Simulation summary

According to r²SCANh, As2 In2 Sr1 [#194] has a volume of 28 Å³ per atom.
At the PBE0 level, NiSi16N31 [R3] shows a volume of 7 Å³ per atom.
At the hybrid DFT (HSE06) level, Cd15 O16 Sr1 [#229] shows a volume of 13 Å³ per atom.
At the DFT-PBEsol level, Pt8 Rb1 Y3 [#160] shows a volume of 19 Å³ per atom.
According to DFT (r2SCAN), Al28 B1 C21 [#146] (non-spin-polarized) has a volume of 11 Å³ per atom.
According to r²SCAN+rVV10, chalcopyrite AuInTe₂ has a volume of 33 Å³ per atom.
According to HSEsol, ordered K₀.₈₇₅Li₀.₁₂₅CaBiCl₆ [#147] (non-spin-polarized) has a volume of 31 Å³ per atom.
At the DFT-PBEsol level, Si1 W2 [#70] shows a volume of 14 Å³ per atom.
According to DFT (r2SCAN), Al4 Cd1 S1 Sb4 [#160] has a volume of 29 Å³ per atom.
According to DFT (r2SCAN), Lu2Ni4SiP3 [P4mm] has a volume of 14 Å³ per atom.
At the DFT (r2SCAN) level, orthorhombic BaSi2 [Pnma] shows a volume of 29 Å³ per atom. As measured, it has a volume of 29.03 Å³/atom (diffraction).
At the r²SCAN+rVV10 level, Ge2 Ni11 Se4 [#99] shows a volume of 14 Å³ per atom.
At the DFT (r2SCAN) level, kesterite CuZn₂InS₄ shows a volume of 20 Å³ per atom.
At the r²SCAN+rVV10 level, Li1 O3 Sb1 [#161] (non-spin-polarized) shows a volume of 10 Å³ per atom. Experimentally, Li1 O3 Sb1 (Pnna) has a volume of 10.78 Å³/atom (diffraction).
According to DFT (r2SCAN), B1 Ni3 Si1 [#12] has a volume of 10 Å³ per atom.
At the DFT (r2SCAN) level, Mg2 Rh3 Si1 [#166] shows a volume of 15 Å³ per atom.
According to DFT (r2SCAN), inverse perovskite Eu₃PbO has a volume of 25 Å³ per atom.
At the DFT (r2SCAN) level, Hf5Sn2 [Cmcm] shows a volume of 22 Å³ per atom.
At the HSE06+D3 level, Ag2 Cd1 Ge1 Te4 [#82] shows a volume of 31 Å³ per atom.
According to DFT (r2SCAN), anti-bixbyite Cd₃N₂ (non-spin-polarized) has a volume of 16 Å³ per atom.
According to r²SCAN+U, Ca3 Fe4 O24 V6 [#2] has a volume of 13 Å³ per atom.
According to DFT (r2SCAN), Ag1 La2 Zn5 [#63] has a volume of 21 Å³ per atom.
At the r²SCAN+rVV10 level, Dy3 Se2 Te1 [#71] shows a volume of 25 Å³ per atom.
At the DFT (r2SCAN) level, Nd1 Pd1 Sn1 [#189] shows a volume of 23 Å³ per atom.